First-principles data

Formula	Symmetry	measured	Theory	Cell volume per atom [Å³ per atom]
NaLiV2O4	P-3m1	-	PET-MAD-S 1.6 (machine-learned potential)	8.8
LiNbO2	P63/mmc	volume = 9.66 Å³/atom (diffraction)	MACE-MPA-0 (machine-learned potential)	10.2
TiReB	Fmmm	-	DFT (PBE)	11.8
CsRbSCl6	P4/nmm	-	DFT (PBEsol)	27.8